- Hg2ZnTe3 (Imm2), (010) surface, 6.9 Å film: PBE+D3 ionization potential 4.86 eV
- wurtzite CdTe (P63mc), (10-10) surface, 4.0 Å film: HSE06@PBE ionization potential 5.82 eV [experiment: CdTe (F-43m): ionisation energy = 5.9 eV (photoemission threshold)]
- Sc4AlN5 (I4/m), (110) surface, 4.9 Å film: GGA-PBEsol ionization potential 3.45 eV
- GeSiO4(100) slab (#4), 8.8 Å thick layer: HSE06@PBE ionization potential 9.76 eV
- Ta3N5 (Cmcm), (001) surface, 5.1 Å film: RPBE ionization potential 4.75 eV [experiment: Ta3N5 (orthorhombic, Cmcm): ionisation energy = 6.2 eV (nanostructure, UPS)]
- InGaPAs(11-20) slab (#160), 8.3 Å thick layer: PBE+D3 ionization potential 5.14 eV
- 4H-SiC(10-10) slab, 10.7 Å slab, dangling bonds saturated with H: GGA-PBE ionization potential 5.00 eV
- WMoSeTe3 (#12), two-dimensional structure, N = 2 layers: rev-vdW-DF2 ionization potential 4.75 eV
- KAuS (Cmcm), (100) surface, 15.7 Å film: GGA-PBEsol ionization potential 4.39 eV
- PbZnSe2 (#160), two-dimensional structure, N = 4 layers: MS2 ionization potential 5.63 eV
- 1T-PtSe2, two-dimensional structure, N = 2 layers: vdW-DF-cx ionization potential 4.92 eV
- Ti3SeS2(010) slab (#8), 6.5 Å thick layer: r²SCAN ionization potential 3.79 eV
- In2S3(11-20) slab (#148), 12.9 Å thick layer: LDA ionization potential 6.72 eV
- vacancy-ordered double perovskite Cs2SnCl6(110) slab, 11.0 Å thick layer: r²SCAN ionization potential 7.44 eV
- In3Te2S, two-dimensional structure: HSE06@PBE ionization potential 6.05 eV
- wurtzite SiGe (P63mc), (10-10) surface, 16.9 Å film, hydrogen-capped: HSE06@PBE ionization potential 4.60 eV
- MgPbO2 (#99), two-dimensional structure, N = 4 layers: r2SCAN+rVV10 (remark: doubtful) ionization potential 4.38 eV
- MoSeTe, neutral v_Te (site 2 of 2) in a sheet, supercell size: 36 atoms: LDA (remark: doubtful) ionization potential 5.16 eV
- β-NaS(11-20) slab (#194), 6.8 Å thick layer: GGA-PBE ionization potential 4.14 eV
- SnPtS2Se2 (#6), two-dimensional structure, N = 2 layers: HSE06@PBE (remark: doubtful) ionization potential 5.70 eV
- B1 PbTe(110) slab, 11.4 Å thick layer: LDA ionization potential 4.77 eV [experiment: PbTe (Fm-3m): ionisation energy = 5 eV (photoemission threshold)]
- HfTiO4(100) slab (#119), 3.9 Å thick layer: HSE ionization potential 8.32 eV
- cuprite (Cu2O), (111) surface plane, 7.2 Å thick layer: GGA-PBEsol ionization potential 4.84 eV [experiment: ionisation energy = 5.62 eV (cuprite, simple cubic, (111) face, 300 K, photoemission with 6 eV laser light)]
- Ba3In2O6 (I4/mmm), (101) surface, 8.2 Å film: GGA-PBEsol ionization potential 4.60 eV
- Zr2Rh2BiSb(11-20) slab (#160), 4.5 Å thick layer: GGA-PBE ionization potential 4.05 eV
- CdHg2S3(11-20) slab (#156), 6.3 Å thick layer: LDA ionization potential 5.93 eV
- SnGe2Se2Te(11-20) slab (#156), 8.3 Å thick layer: GGA-PBE ionization potential 4.84 eV
- CdHgSTe(11-20) slab (#156), 8.7 Å thick layer: GGA-PBE ionization potential 5.47 eV
- CdHgSSe(11-20) slab (#160), 8.5 Å thick layer: GGA-PBEsol ionization potential 5.64 eV
- SnGeSe2, sheet: LDA (remark: doubtful) ionization potential 4.64 eV
- 3R-MoSSe, two-dimensional structure, 1 ML: PBE+D3(BJ) (remark: doubtful) ionization potential 5.24 eV
- alpha-quartz SiO2(0001) slab (#154), 7.3 Å thick layer: TPSS ionization potential 8.47 eV [experiment: SiO2 (amorphous): ionisation energy = 9.4 eV]